Computed values

LDA predicts that AgAlTe2 in P42/m has a calculated min. direct gap of 2.322 eV. When AgAlTe2 (I-42d) is measured, the band gap is 2.35 eV.
evGW0@r2SCAN predicts that TeSO6 in R-3 (at the lattice parameters of TeSeO6) has a calculated VBM–CBM gap of 2.5 eV.